First-principles data

Sm2ThAlC (P4/mmm) was studied in PBEsol, at 300 K with vibrations, where its atomic volume at 300 K with phonon contributions (PBEsol) equals 24.65 Å³/atom.
Within PBEsol, at 300 K with vibrations, MgHfN2 (I4_1/amd) is found to have an atomic volume at 300 K with phonon contributions (PBEsol) of 11.18 Å³/atom.
Ba2Au2Al6Si3 (I4mm) was studied in PBEsol, at 300 K with vibrations, where its atomic volume at 300 K with phonon contributions (PBEsol) equals 20.50 Å³/atom.
As measured, LaAs (Fm-3m) has a volume of 29.09 Å³/atom (diffraction). rock-salt LaAs was studied in PBEsol, at 300 K with vibrations, where its atomic volume at 300 K with phonon contributions (PBEsol) equals 28.78 Å³/atom.
NaTmPb2 (P4/mmm) was studied in PBEsol, at 300 K with vibrations, where its atomic volume at 300 K with phonon contributions (PBEsol) equals 27.88 Å³/atom.
Within PBEsol, at 300 K with vibrations, Lu5NiPb3 (P63/mcm) is found to have an atomic volume at 300 K with phonon contributions (PBEsol) of 24.63 Å³/atom.
CaPb3Te4 (Pm-3m) was studied in PBEsol, at 300 K with vibrations, where its atomic volume at 300 K with phonon contributions (PBEsol) equals 33.54 Å³/atom.
Within PBEsol, at 300 K with vibrations, LaRhSi3 (I4mm) is found to have an atomic volume at 300 K with phonon contributions (PBEsol) of 17.77 Å³/atom.
Within PBEsol, at 300 K with vibrations, LuCo2B2 (I4/mmm) is found to have an atomic volume at 300 K with phonon contributions (PBEsol) of 10.80 Å³/atom.
Within PBEsol, at 300 K with vibrations, Sr2AuAs (Fm-3m) is found to have an atomic volume at 300 K with phonon contributions (PBEsol) of 26.91 Å³/atom.
KNaTm2Pb4 (P4/mmm) was studied in PBEsol, at 300 K with vibrations, where its atomic volume at 300 K with phonon contributions (PBEsol) equals 29.11 Å³/atom.
Within PBEsol, at 300 K with vibrations, NaBa2BiO (P4/mmm) is found to have an atomic volume at 300 K with phonon contributions (PBEsol) of 28.94 Å³/atom.
As measured, Y2S3 (P21/m) has a volume of 23.57 Å³/atom (293 K, diffraction). Y2S3 (C2/m) was studied in PBEsol, at 300 K with vibrations, where its atomic volume at 300 K with phonon contributions (PBEsol) equals 25.23 Å³/atom.
LaPdGe2 (Cmcm) was studied in PBEsol, at 300 K with vibrations, where its atomic volume at 300 K with phonon contributions (PBEsol) equals 20.81 Å³/atom.
Re2H (P-3m1) was studied in PBEsol, at 300 K with vibrations, where its atomic volume at 300 K with phonon contributions (PBEsol) equals 10.38 Å³/atom.
MgNiGa (Imma) was studied in PBEsol, at 300 K with vibrations, where its atomic volume at 300 K with phonon contributions (PBEsol) equals 14.53 Å³/atom.
When ZrH2 (I4/mmm) is measured, the volume is 9.13 Å³/atom (diffraction). Within PBEsol, at 300 K with vibrations, ε-ZrH2 (I4/mmm) is found to have an atomic volume at 300 K with phonon contributions (PBEsol) of 9.18 Å³/atom.
Within PBEsol, at 300 K with vibrations, ScZrN2 (R-3m) is found to have an atomic volume at 300 K with phonon contributions (PBEsol) of 11.57 Å³/atom.
In experiments on TbTl3 (Pm-3m), the volume is 25.66 Å³/atom (diffraction). Within PBEsol, at 300 K with vibrations, TbTl3 (Pm-3m) is found to have an atomic volume at 300 K with phonon contributions (PBEsol) of 25.98 Å³/atom.
ThOsBN (P4/nmm) was studied in PBEsol, at 300 K with vibrations, where its atomic volume at 300 K with phonon contributions (PBEsol) equals 13.73 Å³/atom.
LaB2C4 (Pmma) was studied in PBEsol, at 300 K with vibrations, where its atomic volume at 300 K with phonon contributions (PBEsol) equals 11.35 Å³/atom.
Mo2P3 (P-6m2) was studied in PBEsol, at 300 K with vibrations, where its atomic volume at 300 K with phonon contributions (PBEsol) equals 15.31 Å³/atom.
AgZn5 (Cmmm) was studied in PBEsol, at 300 K with vibrations, where its atomic volume at 300 K with phonon contributions (PBEsol) equals 14.77 Å³/atom.
Mg2Pd5Hg2Cd (P4/mmm) was studied in PBEsol, at 300 K with vibrations, where its atomic volume at 300 K with phonon contributions (PBEsol) equals 16.51 Å³/atom.
CaPr2Cu4P4 (P-3m1) was studied in PBEsol, at 300 K with vibrations, where its atomic volume at 300 K with phonon contributions (PBEsol) equals 18.24 Å³/atom.
Nd3ThN4 (Pm-3m) was studied in PBEsol, at 300 K with vibrations, where its atomic volume at 300 K with phonon contributions (PBEsol) equals 16.84 Å³/atom.
CuPt-ordered In2SbAs (R3m) was studied in PBEsol, at 300 K with vibrations, where its atomic volume at 300 K with phonon contributions (PBEsol) equals 31.55 Å³/atom.
When La4Pb3 (I-43d) is measured, the volume is 33.81 Å³/atom (diffraction). Within PBEsol, at 300 K with vibrations, La4Pb3 (I-43d) is found to have an atomic volume at 300 K with phonon contributions (PBEsol) of 33.63 Å³/atom.
Within PBEsol, at 300 K with vibrations, Pd3Tl2Se2 (R-3m) is found to have an atomic volume at 300 K with phonon contributions (PBEsol) of 20.65 Å³/atom.
When CaAgP (P-62m) is measured, the volume is 19.93 Å³/atom (diffraction). CaAgP (P-62m) was studied in PBEsol, at 300 K with vibrations, where its atomic volume at 300 K with phonon contributions (PBEsol) equals 19.45 Å³/atom.
As measured, CuZn (Pm-3m) has a volume of 12.77 Å³/atom (diffraction). Within PBEsol, at 300 K with vibrations, CuZn (Pnma) is found to have an atomic volume at 300 K with phonon contributions (PBEsol) of 12.50 Å³/atom.
Within PBEsol, at 300 K with vibrations, Heusler Ni2ZrIn (Fm-3m) is found to have an atomic volume at 300 K with phonon contributions (PBEsol) of 15.30 Å³/atom.